With rVV10, we obtain for Sn3CdO4 (P4mm) (on the lattice of Sn3MgO4) a calculated Eg^dir of 1.143 eV.

Calculations on SnGe2O6 (C222) with DFT-r2SCAN (remark: doubtful) yield a hole effective mass mh* harmonically averaged over directions of 3.664 m₀.

With PW91, we obtain for ReTaS₄ (P6̄m2) a density of electronic states g(E) within roughly 0.2 eV on either side of the Fermi level of 0.716 states/eV per atom.

Calculations on Ni₃Fe₃Mn₂ (Pmm2) with PET-OMat-S (machine-learned potential) yield a volume per atom of 11.1 Å³/atom.

With PBE+D3(BJ), we obtain for ordered Sn₀.₇₅Si₀.₂₅O₂ (Cmmm) (+3% biaxial strain in (100), no Poisson relaxation) a total energy per atom referenced to zero strain of 29.62 meV/atom and an average in-plane stress (tensile positive) of 12.84 GPa.

Calculations on AlVO₃ (R32) (+3% [112̄0] uniaxial strain) with DFT-PBEsol yield a density of electronic states g(E) within roughly 0.2 eV on either side of the Fermi level of 0.481 states/eV per atom, a near-EF spin polarization of 99.98 %, a largest atomic spin magnetic moment of 1.456 μB, a total energy per atom referenced to zero strain of 7.133 meV/atom and a uniaxial normal stress (compression negative) of 8.534 GPa.

Calculations on CoVSi (F4̄3m) with DFT-PBE yield an effective mass of electrons of 0.35 m₀.

Calculations on MgTiCo6C2 (P4/mmm) (+2% uniaxial strain along [100]) with DFT-PBEsol yield a volume per atom of 10.4 Å³/atom.

With MACE-MPA-0 (machine-learned potential), we obtain for Mg₄PbSeTe₄ (R3m) a volume per atom of 35.3 Å³/atom.

With DFT-PBEsol, we obtain for ZrCe₃O₈ (P4/mmm) (P4̄m2 before relaxation) a volume per atom of 12.5 Å³/atom.

Calculations on TiSi (Cmmm) (+1.6% [001] uniaxial strain) with PET-MAD-S 1.6 (machine-learned potential) yield a volume per atom of 14.6 Å³/atom.

With revPBE, we obtain for TiHfCN (P4/mmm) a density of electronic states g(E) within roughly 0.2 eV on either side of the Fermi level of 0.293 states/eV per atom and a mean carrier speed at the Fermi energy of 6.702 10⁵ m/s.

With DFT-r2SCAN, we obtain for TaCrC₂ (P4/mmm) a heat of formation of -0.36 eV atom⁻¹.

Calculations on Ga4NPAs2 (R3m) with GFN1-xTB (tight binding) yield a volume per atom of 20.8 Å³/atom.

With DFT-PBEsol, we obtain for NbPb₂ScO₆ (P4/mmm) a heat of formation of -2.32 eV atom⁻¹.

With PBE+D3(BJ), we obtain for B2NP (Pmm2) a unit-cell parameter a of 2.825 angstrom, a b lattice parameter of 6.743 angstrom, a cell length c of 5.032 angstrom, a mass density of 2.308 g/cm3 and a ⟨dNN⟩ of 1.557 angstrom.

With DFT-PBE, we obtain for ordered In₀.₅Ga₀.₅P₀.₅As₀.₅ (Pmn2₁) ((001)-plane biaxial strain: -2%) an effective mass of electrons of 0.03 m₀.

Calculations on γ-Ge₃N₄ (Fd3̄m) with DFT-PBE (remark: doubtful) yield an energy relative to the P63/m phase of 106.2 meV/atom.

With PET-MAD-S 1.6 (machine-learned potential), we obtain for α-quartz SiO2 (P3221) (-1% biaxial strain in the (0001) plane) a frequency of the lowest Γ-point optical mode (negative values denote imaginary frequencies) of 129.5 cm⁻¹.

With PET-OMat-S (machine-learned potential), we obtain for inverse perovskite InSc₃N ((001)-plane biaxial strain: +0.5%) a total energy per atom referenced to zero strain of 0.626 meV/atom and an average in-plane stress (tensile positive) of 1.126 GPa.

Calculations on Ti₅C₂N₃ (R3̄m) ((0001)-plane biaxial strain: +1%) with MACE-MPA-0 (machine-learned potential) yield a total energy per atom referenced to zero strain of 3.214 meV/atom and an average in-plane stress (tensile positive) of 5.172 GPa.

Calculations on WMoTe4 (P-6m2) (at 2 GPa) with GW (G0W0@PBEsol) yield a calculated band gap of 0.86 eV.

Calculations on ZrMoCS (P3m1) (P3m1 order with 50% unlike pairs) with DFT-PBEsol yield a heat of formation of -0.87 eV atom⁻¹.

With SevenNet-l3i5 (machine-learned potential), we obtain for ordered MnS₀.₅Te₀.₅ (R3m) a volume per atom of 26.4 Å³/atom.

With HSE06@PBE, we obtain for ordered In₀.₇₅Ga₀.₂₅P (Cm) a calculated Eg^dir of 1.148 eV. Measurements on In0.75Ga0.25P (P63mc) find a band gap of 1.6 eV (nanostructure, 10 K, photoluminescence assigned to band-to-band emission).

Calculations on Cd2CuTi (P4/mmm) (at 16 GPa) with PET-OMat-S (machine-learned potential) yield a volume per atom of 15.8 Å³/atom.

With DFT-PBEsol, we obtain for TaZrC₂ (R3̄m) a density of electronic states g(E) within roughly 0.2 eV on either side of the Fermi level of 0.248 states/eV per atom.

Calculations on ordered InGa₀.₅Al₀.₅O₃ (Cm) ((100)-plane biaxial strain: -2.4%) with mBJ yield an effective mass of electrons of 0.36 m₀.

With optB88-vdW, we obtain for Ni₃PdGe₄ (Pm) (+1% [010] uniaxial strain) a density of electronic states g(E) within roughly 0.2 eV on either side of the Fermi level of 0.344 states/eV per atom.

Calculations on ordered Hg₀.₅Zn₀.₅S (P3m1) ((0001)-plane biaxial strain: -3%) with TPSS yield a total energy per atom referenced to zero strain of 15.36 meV/atom and an average in-plane stress (tensile positive) of -2.852 GPa.

Calculations on PbZrO3 (P4mm) with SevenNet-0 (machine-learned potential) (remark: without LO-TO splitting) yield a highest optical phonon frequency at Γ of 534 cm⁻¹.

Calculations on Ir₂Mn₅Mo (Amm2) with MACE-MPA-0 (machine-learned potential) yield a frequency of the lowest Γ-point optical mode (negative values denote imaginary frequencies) of 71.88 cm⁻¹.